First-principles data

r²SCAN+D3(BJ) run on 1T-VTe2 [P-3m1], -1.5% biaxial strain in the (0001) plane finished: lattice parameter a = 3.642 angstrom, c lattice constant = 6.659 angstrom, volumetric mass density = 6.646 g/cm³, average nearest-neighbor distance ⟨d_NN⟩ = 2.703 angstrom, smallest first-neighbour distance of tellurium = 2.703 angstrom, longest Te–neighbour distance in the first coordination sphere = 2.703 angstrom [observed: unstrained VTe2 (CdI2 type, P-3m1): a = 3.689, c = 6.405 Å]
DFT (PBEsol) run on CdHg3S8Zn4 [P3m1] finished: bulk modulus K = 67 GPa
PET-MAD-S 1.6 (machine-learned potential) run on HfRuSc4 [P4/mmm] finished: enthalpy of formation = -0.22 eV per atom
hybrid DFT (HSE06) run on PtS2Se2Sn [P-6m2] finished: density of electronic states g(E) within roughly 0.2 eV on either side of the Fermi level = 0.309 states/eV per atom
SOGGA11 run on TiTe [I41md], on the lattice of HfTe (remark: without LO-TO splitting) finished: highest-frequency Γ mode without LO–TO splitting = 202 1/cm
DFT (r2SCAN) run on Ca2MgS3 [Immm] finished: enthalpy of formation = -2.18 eV per atom
DFT (PBEsol) run on CrFePd8Au2 [Fmmm] (remark: not the ground state) finished: density of electronic states g(E) within roughly 0.4 eV on either side of the Fermi level = 1.059 states/eV per atom, spin polarisation near the Fermi level = 8.58 %, G_VRH = 53.63 GPa, Hill-averaged Young's modulus = 146.8 GPa, highest Γ-point phonon frequency of the simulation cell = 226.4 1/cm, maximum atom-resolved spin moment = 3.270 μB
DFT (r2SCAN) run on RuW4 [I4/m] finished: computed energy gap = 0.00 eV
r²SCAN+rVV10 run on HgSeSn [Cmme] finished: V/N = 26.5 Å³ per atom
DFT (LDA) run on AsB3O6 [C2] finished: hole conductivity effective mass (directional harmonic mean) = 2.996 m_e
RPA@r²SCAN run on TiV2 [Fd-3m] finished: enthalpy of formation = 0.10 eV per atom
DFT (r2SCAN) run on Pb3Se3TeZn [R3m], on the lattice of Pb3CdSe3Te finished: lowest ω_opt(Γ) (< 0 if imaginary) = -34.80 1/cm
DFT (r2SCAN) run on Al4CoRu2 [R-3m] (remark: without LO-TO splitting) finished: highest-frequency Γ mode without LO–TO splitting = 351 1/cm
PBE0 run on BeHg4Se5 [I-4] finished: computed energy gap = 1.16 eV
HSEsol run on FIOPb2 [Cmme] finished: computed energy gap = 2.92 eV
SevenNet-0 (machine-learned potential) run on Ag4FH3 [I4/mmm] (remark: doubtful: it relaxed to a cell whose proportions differ from the given one's by over 8%; without LO-TO splitting) finished: highest-frequency Γ mode without LO–TO splitting = 1763 1/cm
hybrid DFT (HSE06) run on Mg7Zn [P-6m2] (remark: doubtful: it includes the strain energy of another functional's geometry) finished: enthalpy of formation = 0.00 eV per atom
r²SCAN+SOC run on BaSrAuGe [R3m], on the lattice of BaSrCuGe finished: density of electronic states g(E) within roughly 0.2 eV on either side of the Fermi level = 0.640 states/eV per atom, average Fermi velocity = 3.671 10⁵ m/s
OFR2 run on HfSnZr [I4mm] finished: V/N = 21.6 Å³ per atom
MACE-MPA-0 (machine-learned potential) run on MgCd2As2 [P-3m1] finished: lowest ω_opt(Γ) (< 0 if imaginary) = 55.13 1/cm
DFT (PBEsol) run on IrKS2 [R3m], +3% uniaxial strain along [0001], other dimensions held (remark: without LO-TO splitting) finished: highest-frequency Γ mode without LO–TO splitting = 339 1/cm
hybrid DFT (HSE06) run on open-framework elemental silicon (Si24), +2.25% shear strain between [010] and [001] finished: computed lowest direct bandgap = 1.092 eV, total energy per atom referenced to zero strain = 1.314 meV per atom, shearing stress = 0.865 GPa [observed: unstrained Si (Cmcm): smallest direct gap 1.51 eV (single crystal, optical absorption)]
hybrid DFT (HSE06) run on ZrAuGa2 [P4/mmm] finished: computed energy gap = 0.00 eV
hybrid DFT (HSE06) run on iron(IV) fluoride [Cmmm] (remark: not the ground state) finished: magnetic moment per atom = 0.00 μB per atom
DFT (r2SCAN) run on rhombohedral lanthanum gallium oxide, +2.4% uniaxial strain along [1-100] finished: total energy per atom referenced to zero strain = 4.984 meV per atom, uniaxial stress σ (positive in tension) = 5.631 GPa
DFT (LDA) run on monoclinic Ba2BiO6Ta finished: V/N = 15.2 Å³ per atom
hybrid DFT (HSE06) run on AlAu2Y [Fm-3m], on the lattice of YAu2In finished: density of electronic states g(E) within roughly 0.2 eV on either side of the Fermi level = 0.369 states/eV per atom, average Fermi velocity = 9.117 10⁵ m/s
DFT (r2SCAN) run on MgCd2CuO4 [R3m] finished: density of electronic states g(E) within roughly 0.2 eV on either side of the Fermi level = 0.293 states/eV per atom, spin polarisation near the Fermi level = -95.09 %, maximum atom-resolved spin moment = 0.620 μB
hybrid DFT (HSE06) run on K3LuNb2O8 [P-3m1] finished: computed lowest direct bandgap = 6.080 eV
DFT (r2SCAN) run on Ca4SeTe3 [R3m] finished: computed lowest direct bandgap = 3.268 eV
r²SCAN+D4 run on CdMg2Te5Zn2 [I-4m2] finished: total (electronic + ionic) dielectric constant = 9.1
PET-OMAD-S (machine-learned potential) run on Ti3InGa2 [P4/mmm] finished: elastic modulus C44 = 88.16 GPa, Poisson's ratio (Voigt–Reuss–Hill average) = 0.289, longitudinal sound speed in the polycrystalline material = 5.237 km s⁻¹, polycrystalline transverse sound velocity = 2.855 km s⁻¹, Θ_D (elastic) = 374.3 K